Calculated properties

[GGA-PBEsol] Li1 Sn1 Sr1 (P6_3/mmc), +1.5% isotropic strain within the (0001) plane: ΔE vs. the undeformed cell = 2.865 meV per atom, mean biaxial stress (tension positive) = 1.224 GPa
[WC] Cu1 Mn1 P1 (P4/nmm), +2.4% [100] uniaxial strain: calculated VBM–CBM gap = 0.00 eV
[HSE06@PBE] pyrochlore yttrium pyrogermanate, +2.4% [111] uniaxial strain: calculated direct band gap = 5.021 eV
[HSE06@PBE] β-TaNO (P2_1/c), -4.5% isotropic strain within the (001) plane: calculated direct band gap = 2.912 eV [expt.: unstrained TaNO (P21/c): smallest direct gap 2.67 eV (powder, optical)]
[SevenNet-0 (machine-learned potential)] Ge2Sb2Te5 (Cm): atomic volume = 32.6 Å3/atom
[SevenNet-l3i5 (machine-learned potential)] Al1 As1 Bi1 P1 (Pmm2), pressure: 1 GPa: atomic volume = 27.7 Å3/atom
[GGA-PBEsol] Fe1 In2 O6 Ru1 (R3): calculated VBM–CBM gap = 0.00 eV
[rev-vdW-DF2] Al1 In3 N2 Sb2 (Cmm2), pressure: 2 GPa: density of states N(E) averaged over approximately EF ± 0.2 eV = 0.268 states/eV per atom
[Tersoff (force field)] Ge1 Si1 (P3m1), -1% [1-100] uniaxial strain (remark: without LO-TO splitting): highest phonon wavenumber at q = 0 (without LO–TO splitting) = 504 cm-1 [expt.: Si0.5Ge0.5 (diamond-type random alloy, Fd-3m): highest zone-centre phonon 490 cm⁻¹ (film, 300 K, Raman scattering)]
[GGA-PBE] Mg1 O8 W2 Zn1 (P2): CBM effective mass = 1.72 m0
[PBE+U] BaV3O6 (R3m): magnetization M = 0.50 μB per atom
[PBE+D3(BJ)] S4 Se2 Sn2 Ta1 (P3m1), constrained to the VSn2S4Se2 lattice: calculated VBM–CBM gap = 0.00 eV
[RPBE] As1 Ga1 Ti6 (P-6m2) (remark: doubtful: it includes the strain energy of another functional's geometry): formation energy = -0.34 eV/atom
[rSCAN] Ge1 Ni4 Pt1 (P-6m2): calculated VBM–CBM gap = 0.00 eV
[GLLB-SC] β-quartz germania (P6_222), pressure: 12 GPa: CBM effective mass = 0.46 m0
[DFT-LDA] Se4 V1 W1, two-dimensional (2D) nanosheet, constrained to the MoWSe4 lattice (remark: doubtful): WF = 5.61 eV
[HSE06@PBE] Cl3 In4 N3 (Cm), (001) plane strained biaxially by +1%, remaining dimensions unchanged (remark: doubtful: the step to a band edge, which was taken from another method's bands, may not hold here): calculated direct band gap = 0.490 eV
[HSE06@PBE] Cd1 O4 Sn3, two-dimensional (2D) nanosheet, constrained to the MgSn3O4 lattice (remark: doubtful): ionisation energy = 5.98 eV
[GGA-PBE] molybdenum monoboride (Cmcm), constrained to the NiB lattice: average nearest-neighbor distance = 1.934 Å, average nearest-neighbor distance at the 7-coordinate Mo site = 2.163 Å
[GGA-PBEsol] Mo1 Te4 W1, two-dimensional (2D) nanosheet, uniaxially strained by -2% along a shortest lattice vector: N(EF) = 0.248 states/eV per atom, ΔE vs. the undeformed cell = 2.621 meV per atom, σ2D (uniaxial, tensile positive) = -1.064 N/m
[mBJ] O4 Sn1 Zr1 (C2), constrained to the GeSnO4 lattice: CBM effective mass = 1.01 m0
[GW (G0W0@PBEsol)] wurtzite AlAs (P63mc), +1.5% uniaxial strain along [1-100]: calculated direct band gap = 2.437 eV [expt.: unstrained AlAs (zincblende, F-43m): smallest direct gap 3.14 eV (300 K, transmission)]
[GGA-PBE] hafnium titanate (P2/c), +1.6% isotropic strain within the (001) plane: ΔE vs. the undeformed cell = 5.683 meV per atom, mean biaxial stress (tension positive) = 4.885 GPa
[r²SCAN] Pb4 Se7 Sn3 (R-3m), R-3m site ordering, fraction of unlike pairs = 43% (remark: doubtful: it includes the strain energy of another functional's geometry): formation energy = -0.56 eV/atom